According to PBEsol, CSn2N4 (Pm) has an E_f of 0.64 eV atom⁻¹.

At the PBEsol level, ErRh3C (Pm-3m) (remark: doubtful: the run may have ended in a false, metastable or unconverged electronic or spin state) shows an E_f of -0.38 eV atom⁻¹.

According to r²SCAN, HfCrTiN3 (Imm2) (remark: doubtful: it includes the strain energy of another functional's geometry) has an E_f of -1.56 eV atom⁻¹.

At the revPBE+D3(BJ) level, alpha-silicon nitride (remark: doubtful: it includes the strain energy of another functional's geometry) shows an E_f of -1.17 eV atom⁻¹. When Si3N4 (P31c) is measured, the formation enthalpy is -828.7 kJ/mol (powder, 298.15 K, fluorine combustion calorimetry).

At the PBE level, CoNi3Cu2Sn6 (P-3m1) shows an E_f of -0.05 eV atom⁻¹.

According to PBE, SrCaHf2O6 (I-42m) (remark: doubtful) has an E_f of -3.30 eV atom⁻¹.

According to SevenNet-l3i5 (machine-learned potential), Si2As2O (Cmc2_1) has an E_f of -0.64 eV atom⁻¹.

At the LDA level, PdPtSeTe (Pmm2) (remark: doubtful: it includes the strain energy of another functional's geometry) shows an E_f of -0.15 eV atom⁻¹.

At the r²SCAN level, HfZrN (Pm) shows an E_f of -1.42 eV atom⁻¹.

According to PBE, Sr2HfTiO6 (Pmm2) (remark: doubtful: it includes the strain energy of another functional's geometry) has an E_f of -3.25 eV atom⁻¹.

At the SevenNet-l3i5 (machine-learned potential) level, CoNi2Pt (P2/m) shows an E_f of 0.00 eV atom⁻¹.

According to PET-OMat-S (machine-learned potential), Mg6SnP (Amm2) has an E_f of -0.09 eV atom⁻¹.

According to r²SCAN, AlB12C2 (R-3m) (remark: doubtful: it includes the strain energy of another functional's geometry) has an E_f of -0.06 eV atom⁻¹.

According to PBEsol, Li2TaNbO6 (C2/m) has an E_f of -2.68 eV atom⁻¹.

At the revPBE level, MnVAs2Br2 (Pm) (remark: doubtful: it includes the strain energy of another functional's geometry) shows an E_f of -0.20 eV atom⁻¹.

According to PBE+D3(BJ), NbMoSe2S2 (P-6m2) has an E_f of -0.89 eV atom⁻¹.

At the PBE level, SnGeSi2O8 (C2) shows an E_f of -2.06 eV atom⁻¹.

According to PBE+U, AgMnV2O6 (Cmcm) has an E_f of -1.89 eV atom⁻¹.

At the PBE level, Si5GeSb8 (Pm) shows an E_f of 0.36 eV atom⁻¹.

According to PBE+U, NaCdFe2F9 (C2/c) has an E_f of -2.67 eV atom⁻¹.

At the LDA level, Zr4Mo2BN (P-3m1) (remark: doubtful: it includes the strain energy of another functional's geometry) shows an E_f of -0.38 eV atom⁻¹.

At the PBE level, GeSiO4 (P-3m1) shows an E_f of -2.11 eV atom⁻¹.

At the PBE level, VRh3Co3As4 (P-6m2) shows an E_f of -0.28 eV atom⁻¹.

At the r²SCAN level, RuVCN (P3m1) shows an E_f of -0.30 eV atom⁻¹.